1. SnO (space group Pca21): r2SCAN+rVV10 average volume per atom 19 Å3/atom; vs measured: SnO (P4/nmm): volume 18.13 Å³/atom (296 K, diffraction)
2. In3GaP2Sb2 (space group Cm): HSE06 average volume per atom 29 Å3/atom
3. HfSnS3Te (space group P3m1): r2SCAN+rVV10 average volume per atom 25 Å3/atom
4. RbTaSCl4 (space group C2), +1% biaxial strain in the (010) plane: PET-OMAD-S (machine-learned potential) average volume per atom 28 Å3/atom
5. SrZnNCl (space group Cm): PET-MAD-S 1.6+D3(BJ) (machine-learned potential) average volume per atom 18 Å3/atom
6. Y2PdAg (space group P4/mmm), +1% biaxial strain in the (110) plane: LDA average volume per atom 21 Å3/atom
7. PbRuTeO6 (space group P312), at 10 GPa: LAK average volume per atom 13 Å3/atom
8. AgCuCdGeSe4 (space group I-4): AM05+U average volume per atom 24 Å3/atom
9. PbGe7 (space group Pmm2): HSE06 average volume per atom 25 Å3/atom
10. LiCu2Ge (space group Fm-3m): PET-OMat-S (machine-learned potential) average volume per atom 13 Å3/atom; vs measured: volume 12.78 Å³/atom (diffraction)
11. tetragonal PbTiO3 (space group P4mm), +1.5% biaxial strain in the (110) plane: MACE-MPA-0 (machine-learned potential) (remark: doubtful: it relaxed to a cell whose proportions differ from the given one's by over 8%) average volume per atom 15 Å3/atom; vs measured: unstrained PbTiO3 (P4mm): volume 12.67 Å³/atom (158 K, diffraction)
12. Fr2Ga2P2O (space group C2/m): TM average volume per atom 25 Å3/atom
13. CaTl2SiSe4 (space group I-42m): MACE-MPA-0 (machine-learned potential) average volume per atom 29 Å3/atom
14. SnHf2SiO8 (space group Cmmm): PBEsol average volume per atom 11 Å3/atom
15. hexagonal close-packed Ar, at 2 GPa: PET-OMat-S+D3(BJ) (machine-learned potential) average volume per atom 33 Å3/atom
16. Ga4AlN4As (space group Imm2): r²SCAN average volume per atom 13 Å3/atom
17. Y2PdTe (space group R3m): HSE06 average volume per atom 27 Å3/atom
18. Cd5Hg3S8 (space group P3m1), -2% biaxial strain in the (0001) plane: r2SCAN+D3(BJ)-ATM+SOC average volume per atom 25 Å3/atom
19. HfTaNbC3 (space group P3m1), +1.2% biaxial strain in the (11-20) plane: r²SCAN average volume per atom 12 Å3/atom
20. CaFeRuGe2 (space group I-4m2): HSE06 average volume per atom 18 Å3/atom
21. CaAu2AgZn2 (space group P-3m1): WC average volume per atom 19 Å3/atom
22. LaOsSi3 (space group I4mm), -1% biaxial strain in the (001) plane: r²SCAN average volume per atom 18 Å3/atom
23. NiCu2Sn2 (space group P-6m2): r2SCAN+rVV10 average volume per atom 16 Å3/atom
24. NaIrS2 (space group P-3m1): GAM average volume per atom 18 Å3/atom
25. Cu2TlBSe4 (space group I-4): SevenNet-l3i5+D3(BJ) (machine-learned potential) average volume per atom 21 Å3/atom
26. ScAgSn2 (space group P4/mmm): LDA average volume per atom 20 Å3/atom
27. TaNbCo6Al4 (space group I4/mmm), -1.5% biaxial strain in the (001) plane: r²SCAN average volume per atom 12 Å3/atom
28. Ba3Mg2ZnCu6 (space group C2/m): PBEsol average volume per atom 23 Å3/atom
29. Mg2ZnAs2 (space group P3m1), -1.5% biaxial strain in the (0001) plane: PBEsol average volume per atom 19 Å3/atom
30. Sc2Se3 (space group C2/m): LDA average volume per atom 22 Å3/atom
31. RhIn2 (space group I4/mcm): MACE-MPA-0 (machine-learned potential) average volume per atom 21 Å3/atom
32. Ag10SiGe (space group Imm2): MS-B86bl average volume per atom 17 Å3/atom